First-principles data

FeCo<sub>2</sub>NiB<sub>2</sub> (Cm) by PET-OMat-S (machine-learned potential) => V/N 8.8 Å³ per atom
TiNi4As2 (P42/mnm), +3% uniaxial strain along [110], other dimensions held by MACE-MPA-0 (machine-learned potential) => strain-induced change in total energy 7.446 meV per atom, σ<sub>uniaxial</sub> (tensile > 0) 5.828 GPa
MgCdZn<sub>2</sub>O<sub>4</sub> (P3m1), biaxially strained by +1.5% in the (0001) plane by PBEsol => directionally averaged hole effective mass (harmonic mean) 0.476 m_0, strain-induced change in total energy 2.872 meV per atom, average in-plane normal stress (+ tensile, − compressive) 2.372 GPa
GaSbO<sub>4</sub> (P3<sub>1</sub>21) by LDA => E<sub>f</sub> -1.68 eV/atom
Zn4SnSeTe4 (P4mm) by MS2 => electronic density of states near the Fermi level (within about 0.2 eV) 0.321 states/eV per atom
Ni<sub>2</sub>AuIn<sub>3</sub> (Cmmm), +2% [010] uniaxial strain by PBE => unit cell dimension a 5.590 angstrom, b-axis lattice constant 9.357 angstrom, length of lattice vector c 4.484 angstrom, ρ<sub>calc</sub> 9.328 g/cm^3, ⟨d<sub>NN</sub>⟩ 2.705 angstrom, minimum distance from Au to its nearest neighbors 2.725 angstrom
WMo (Pmm2), -2.4% [010] uniaxial strain by EAM (force field) => V/N 15.7 Å³ per atom
HfZrTi<sub>2</sub>Se<sub>8</sub> (Pmm2), biaxially strained by +1% in the (001) plane by GFN1-xTB (tight binding) (remark: doubtful: the average over energy may be far from the value at the Fermi level itself, and can even change the other way) => electronic density of states near the Fermi level (within about 0.4 eV) 0.946 states/eV per atom
BaAl<sub>4</sub> (I4/mmm), at 2 gigapascals by PBEsol => V/N 22.2 Å³ per atom
MnRh2O4 (Fd-3m), +2.4% biaxial strain in the (001) plane by PBEsol => magnetic moment 0.00 μ_B/atom
Hf<sub>3</sub>Nb<sub>2</sub>N<sub>5</sub> (R-3m), at 6 gigapascals by PBEsol => V/N 10.8 Å³ per atom
LaCu2 (P6/mmm) by PBE => electronic density of states near the Fermi level (within about 0.2 eV) 0.651 states/eV per atom, average electron speed at the Fermi level 5.165 10⁵ m/s
HgPbF<sub>6</sub> (P4/mmm), cell parameters taken from HgGeF<sub>6</sub> by r2SCAN+D3(BJ) => ⟨d<sub>NN</sub>⟩ 2.048 angstrom, average distance from the Pb site to its 2 nearest neighbors 2.048 angstrom
BaSrMg<sub>4</sub>Sb<sub>4</sub> (P-3m1) by PBE => effective mass of electrons 0.34 m_0
GeSi<sub>3</sub>C<sub>3</sub>Sn (P3m1) by r²SCAN => electronic density of states near the Fermi level (within about 0.2 eV) 0.143 states/eV per atom
FeCoB<sub>2</sub> (Pmn2<sub>1</sub>), +1.5% (001) biaxial strain, out-of-plane dimension fixed by PET-OMat-S (machine-learned potential) => strain-induced change in total energy 6.576 meV per atom, average in-plane normal stress (+ tensile, − compressive) 8.586 GPa
FeTaSe<sub>4</sub> (Cmmm) by PET-OMat-S (machine-learned potential) (remark: not the ground state) => softest optical mode frequency at q = 0 (negative if unstable) 12.22 1/cm
Sc<sub>3</sub>GaO<sub>6</sub> (R3) by LDA => V/N 10.8 Å³ per atom
HfTiZr<sub>2</sub>S<sub>8</sub> (C222), +3% (100) biaxial strain, out-of-plane dimension fixed by PBE => strain-induced change in total energy 13.63 meV per atom, average in-plane normal stress (+ tensile, − compressive) 3.091 GPa
Ag<sub>4</sub>CuNiSb<sub>2</sub> (Pmm2) by PBE => electronic density of states near the Fermi level (within about 0.2 eV) 0.364 states/eV per atom
Li<sub>6</sub>Se<sub>2</sub>ClI (P4/mmm) by PBE+D3(BJ) => softest optical mode frequency at q = 0 (negative if unstable) -138.8 1/cm
MnTe (P6<sub>3</sub>/mmc) by PBEsol (remark: not the ground state) => electronic density of states near the Fermi level (within about 0.2 eV) 0.974 states/eV per atom, near-E<sub>F</sub> spin polarization -33.29 %, largest on-site spin moment 3.519 μ_B; vs experimental value: ordered moment = 4.62 μB (for Mn, at 2 K, by neutron diffraction, on a single crystal)
Li<sub>8</sub>SnO<sub>6</sub> (R-3) by PBEsol => ρ<sub>calc</sub> 3.418 g/cm^3, ⟨d<sub>NN</sub>⟩ 1.923 angstrom, unit cell dimension a 5.457 angstrom, length of lattice vector c 15.28 angstrom, average distance from the Sn site to its 6 nearest neighbors 2.101 angstrom; vs experimental value: a = 5.46, c = 15.28 Å (X-ray diffraction)
GaAlN<sub>2</sub> (P3m1), biaxially strained by -1.5% in the (11-20) plane by LDA => directionally averaged hole effective mass (harmonic mean) 0.731 m_0, strain-induced change in total energy 6.220 meV per atom, average in-plane normal stress (+ tensile, − compressive) -6.234 GPa